We ran r2SCANh on 1T-TiS2 [P-3m1] and found that its theoretical least direct gap is 1.13 eV.
We ran PBE+D3 on Bi3(TeO6)(BO3) [P63] and found that its volume is 14.1 Å³ per atom. In experiments on it, the volume is 13.97 Å³/atom (293 K, diffraction).
When KBaB5O9 [P21/c] is calculated with SCAN, the lattice constant a is 6.676 Å, the lattice constant b is 14.469 Å, the lattice constant c is 8.468 Å and the cell angle β is 104.60 degrees.
We ran r²SCAN on rhombohedral BiFeO3 and found that its cohesive energy is 4.55 eV per atom.
When Cu3Au-type PdCu3 is calculated with revPBE+D3, the lattice constant a is 3.628 Å. In experiments on it, a = 3.662 Å (α', ordered Cu3Au type).
We ran OFR2 on Mg2Cu [Fddd] and found that its volume is 17.4 Å³ per atom. When it is measured, the volume is 18.22 Å³/atom (diffraction).
We ran PBE+D3 on rock-salt SrSe [Fm-3m] and found that its static dielectric constant is 11.2. Measurements on it find a static permittivity of 8.5.
When TlHgCl3 [Pnma] (using the r2SCAN-rVV10 relaxed structure) is calculated with B3LYP (remark: it relaxed far from the starting structure), the theoretical least direct gap is 3.81 eV. Experiment gives TlHgCl3 (Pnma) a band gap of 2.74 eV (single crystal, 292 K, optical absorption edge).
We ran revPBE on Ca3Ga3TaSi2O14 [P321] and found that its lattice constant a is 8.291 Å and its lattice constant c is 5.058 Å. When it is measured, a = 8.11, c = 4.983 Å (single crystal, single-crystal X-ray diffraction).
We ran r²SCAN on zinc-blende ZnS [F-43m] (using the r2SCAN-rVV10 relaxed structure) and found that its electronic permittivity is 5.43. Experimentally, it has an electronic permittivity of 5.105 (zincblende, polycrystal, CVD multispectral grade, high-frequency limit).
When TiS3 [P21/m] (using the r2SCAN-rVV10 relaxed structure) is calculated with an optimally tuned hybrid, the theoretical least direct gap is 1.05 eV. As measured, it has an optical gap of 1.07 eV (at an unstated temperature, from the photocurrent's spectrum, on interconnected ribbons).
We ran HSE on phenakite (Be2SiO4) and found that its isotropic shear modulus is 104 GPa, its isotropic Young's modulus is 265 GPa, its isotropic Poisson's ratio is 0.269, its elastic constant C11 is 335 GPa, its elastic constant C12 is 140 GPa and its elastic constant C13 is 91.7 GPa. Experimentally, Be2SiO4 (R-3) has a shear modulus of 98.9 GPa (phenacite, single crystal, 298 K, isotropic average), a C11 of 341.9 GPa, a C12 of 148 GPa and a C13 of 136 GPa (phenacite, single crystal, 298 K).